Calculated properties

r²SCAN+rVV10 predicts that a (100)-oriented Cu$_2$HgSnSe$_2$S$_2$ surface (C2) has a surface energy of 0.4 J/m2.
r²SCAN+rVV10 predicts that La$_3$AgSnSe$_7$ (P6$_3$) has a formation energy of -1.6 eV/atom.
r2SCAN meta-GGA predicts that ScNiIn (P-62m) has a volume of 18 Å³/atom.
r2SCAN meta-GGA predicts that a (012)-oriented TiGe$_4$O$_{10}$ surface (P-1) has a surface energy of 1.1 J/m2.
r2SCAN meta-GGA gives Y4MgPd (F-43m) a shear modulus of 21 GPa and a Young's modulus of 55 GPa.
r²SCAN+rVV10 gives HfAsS (Immm) a formation energy of -1.4 eV/atom.
the study of adsorption in the RPA (on RPBE's orbitals and r²SCAN+rVV10's structures) gives a (11-20)-oriented BiScTe$_3$ surface (R3m) (sites: 1) an adsorption energy of CO in the RPA of -0.52 eV.
r2SCAN meta-GGA predicts that a (001)-oriented Rh$_7$In$_3$ surface (P2$_1$/m) has a surface energy of 1.7 J/m2.
RPBE predicts that the (0001) surface of BiTe (P-3m1) has an adsorption energy of O by RPBE of 2.00 eV, an adsorption energy of H2O by RPBE of -0.05 eV and an adsorption energy of O less that of H2O by RPBE of 2.05 eV.
r2SCAN meta-GGA gives the (10-10) surface of Be (P63/mmc) (remark: on (10−10)) a barrier to splitting gaseous H2O in r2SCAN of 0.17 eV, a barrier to splitting adsorbed H2O in r2SCAN of 0.70 eV and a transition-state energy for splitting H2O in r2SCAN of 0.174 eV.
an independent-particle absorption spectrum (r²SCAN+rVV10, shifted to HSE06's gap) gives palladium(II) selenite (C2/m) (gap: HSE06, wavelength: 589, thickness: 500) a computed height of the onset of absorption above the band gap of 0.78 eV, a refractive index at 589 nm of 2.27 and a birefringence at 589 nm of 0.347.
r2SCAN meta-GGA predicts that Nb$_{36}$Ga$_{17}$GeC$_{18}$ (P-6m2) has a bulk modulus of 189 GPa.
r²SCAN+rVV10 predicts that Cd$_4$MnTeSe$_4$ (I-4) (remark: the magnetic order is undecided) has a magnetic moment of 0.5 μB/atom.
HSE06 hybrid DFT gives ordered Mg$_{0.4}$Cd$_{0.2}$Zn$_{0.4}$Se (C2) a computed band gap of 2.7 eV.
r2SCAN meta-GGA gives a (10-10)-oriented NiAs-type IrSn surface (P6$_3$/mmc) a work function of 4.5 eV.
HSE06+D3 gives In$_2$SnTe (I-42d) a computed least direct gap of 0.54 eV, a computed band gap with spin-orbit coupling of 0.32 eV, a density of 5.70 g/cm³ and an energy above competing phases of 60 meV/atom.
r2SCAN meta-GGA predicts that interstitial F ($\mathrm{F_{i}}$) in LaMg$_6$Ga$_2$ (P4/mmm) has a binding energy of one added F atom of 4.43 eV, a volume that one added F atom takes up of 10.7 Å³ and a change of the cell's net moment with one F atom added of 0.00 μB.
r²SCAN+rVV10 gives BiInS (C2/m) a bulk modulus of 19 GPa.
HSE06+TS gives IrTe2 (P-3m1) (scheme: MBD-FI, parts: layers) an exfoliation energy in HSE06+TS of 54.9 meV/Å².
r2SCAN meta-GGA gives In$_3$Ga$_6$Se$_8$ (Pm) (no spin) a density of 4.63 g/cm³, a cohesive energy of 3.17 eV/atom and a states at Fermi level of 0.268 per eV per atom.
r2SCAN meta-GGA predicts that Ca2CuZn2P3 (P63/mmc) has a density of 4.07 g/cm³, an energy above competing phases of -1 meV/atom and a cohesive energy of 3.55 eV/atom.
r²SCAN+rVV10 gives a (221)-oriented ruthenium(VIII) oxide surface (P-43n) a surface energy of 0.2 J/m2.
r²SCAN+rVV10 gives Ag$_2$SiTe$_2$Se (Imm2) a volume of 28 Å³/atom.
r²SCAN+rVV10 predicts that YAlSe$_3$ (P2$_1$/c) has a bulk modulus of 53 GPa.
r²SCAN+rVV10 gives NaCuMnSe$_2$ (P3m1) a formation energy of -0.8 eV/atom.
an estimate of Ce³⁺'s light (PBEsol ΔSCF and a learned potential's force constants, scaled to measurement) predicts that Sr$_2$Y$_2$Hf$_2$O$_9$ (P-3c1) (site: Sr) has an estimated energy of Ce³⁺'s 5d-4f emission of 1.96 eV.
When ScIn3 (Pm-3m) is measured, the volume is 22.18 Å³/atom (diffraction). r2SCAN meta-GGA gives AuCu3-type ScIn$_3$ a volume of 23 Å³/atom.
an estimate of Ce³⁺'s light (r²SCAN+U ΔSCF and a learned potential's force constants, scaled to measurement) predicts that CaYO(BO$_3$) (Pnma) has an estimated energy of Ce³⁺'s 5d-4f emission of 2.56 eV.
r2SCAN meta-GGA gives CuPdF$_4$ (C2/m) a formation energy of -1.6 eV/atom.
r²SCAN+rVV10 predicts that Ba$_3$ZnO$_4$ (Pnma) has a density of 6.42 g/cm³, an energy above competing phases of 80 meV/atom and a cohesive energy of 4.97 eV/atom.
r²SCAN+U predicts that magnesium manganese orthosilicate (Pnma) has a largest atomic moment of 4.24 μB, a magnetisation of 0.00 T and a lead of parallel spins over the best other order of -14 meV per magnetic atom.
r2SCAN meta-GGA gives the (001) surface of Y2NiAlGe5 (Amm2) (no spin) a surface energy of 1.1 J/m2.